We ran DFT-PBEsol on Ni2 O8 Si1 Ti1 Zn2 (space group Imm2) and found that its V/N is 9.9 A^3/atom.
When sodium orthothioborate (space group C2/c) is calculated with DFT (LDA), the V/N is 19.3 A^3/atom. When Na3BS3 (C2/c) is measured, the volume is 20.90 Å³/atom (diffraction).
When La_Li in lithium metal (space group Im-3m) (1 in 54) is calculated with DFT-PBE, the lattice parameter a is 3.453 angstrom, the doped-site bond distance d_avg, averaged over the 8 nearest neighbours is 3.263 angstrom and the volumetric strain based on volume per atom is 1.873 %.
We ran MACE-MPA-0 (machine-learned potential) on a neutral N interstitial in Ru (space group Fm-3m) (27-atom cell, from the pure elements) and found that its formation energy is 0.85 eV.
We ran DFT-PBE on the (110) surface of TaAl (space group P4/mmm) (7.9 Å film) (remark: doubtful: it includes the strain energy of another functional's geometry) and found that its surface energy is 2.02 J/m2.
We ran hybrid DFT (HSE06) on neutral Mo_W (site 1 of 2) in Mo1 S4 Se2 W2 (space group P3m1) (36-atom cell) and found that its calculated largest energy gap near the Fermi level is 1.274 eV and its calculated occupied-unoccupied gap is 1.274 eV.
When the (11-20) facet of Al1 As1 In2 Sb2 (space group P3m1) (6.6 Å film) is calculated with DFT-PBEsol, the EA is 4.68 eV.
We ran DFT-PBEsol on the (010) surface of Sc2GaN3 (space group Immm) (4.5 Å film) and found that its EA is 2.73 eV.
When Ge1 Pb1 Si8 (space group Cm) is calculated with GFN1-xTB (tight binding), the density of electronic states g(E) within roughly 0.4 eV on either side of the Fermi level is 0.205 states/eV per atom.
We ran DFT-PBE on the (101) facet of ditantalum silicide (space group I4/mcm) (9.8 Å film) and found that its E_vac − EF is 3.99 eV.
We ran DFT-PBE on Sn substituting for Al (next to 6 Al and 6 Ti) in TiNbAlC (space group P-6m2) (25% Sn) and found that its density of electronic states g(E) within roughly 0.4 eV on either side of the Fermi level is 0.364 states/eV per atom.
We ran PW91 on the (101) facet of Hf2 N2 O1 (space group I4/mmm) (7.4 Å film) (remark: doubtful: it includes the strain energy of another functional's geometry) and found that its surface energy is 1.04 J/m2.
We ran r²SCAN+D3(BJ) on 1T-TiSe2 (space group P-3m1) and found that its density of electronic states g(E) within roughly 0.2 eV on either side of the Fermi level is 0.226 states/eV per atom and its average electron speed at the Fermi level is 3.226 10⁵ m/s.
When Hf1 Si2 Ti1 (space group P2₁/m) is calculated with SevenNet-0 (machine-learned potential), the V/N is 16.2 A^3/atom.
When neutral Ge_Si in C1 Ge1 Si1 Sn1 (space group R3m) (under -2% of biaxial strain in the (0001) plane (on the ordered crystal's own axes), 28-atom cell) is calculated with optB88-vdW, the density of electronic states g(E) within roughly 0.4 eV on either side of the Fermi level is 0.053 states/eV per atom.
We ran DFT-PBEsol on the (010) surface of WMo3 (space group Immm) (6.7 Å film) and found that its average nearest-neighbor distance ⟨dNN⟩ is 2.653 angstrom, its film thickness (nucleus to nucleus) is 4.298 angstrom and its shortest nearest-neighbor distance is 2.646 angstrom.
We ran PET-MAD-S 1.6 (machine-learned potential) on the (101) facet of Al3 Cu2 (space group I4/mmm) (5.4 Å film) and found that its surface energy is 1.31 J/m2.
When a sheet of HfNBr (space group Pmmn) (1 layer) is calculated with r²SCAN+rVV10, the cleavage energy Ecl is 0.23 J/m2.
When As2 Cd1 Sr1 Zn1 (space group P3m1) is calculated with DFT-PBEsol (remark: without LO-TO splitting), the highest phonon wavenumber at q = 0 (without LO–TO splitting) is 191 cm⁻¹.
When As4 Ba1 Ca1 Pd4 (space group I4/mmm) is calculated with MACE-MPA-0 (machine-learned potential), the bulk elastic modulus is 49 GPa.
When a thin (010)-oriented layer of As1 Cd1 (about 8 Å thick) is calculated with DFT-PBEsol, the EA is 3.97 eV.
We ran PBEsol+D3(BJ) on a sheet of Sb2OS2 (remark: doubtful: it includes the strain energy of another functional's geometry) and found that its E_form is -0.55 eV atom⁻¹.
We ran HSE06@PBE on the (110) facet of chalcopyrite magnesium germanium phosphide (4.1 Å film) and found that its calculated minimum direct band gap is 2.154 eV. Experiment gives bulk MgGeP2 (sphalerite, F-43m) a band gap of 2.0 eV.
We ran PET-OMAD-S (machine-learned potential) on Nb1 P2 Ta1 (space group Cm) and found that its E_form is -1.07 eV atom⁻¹.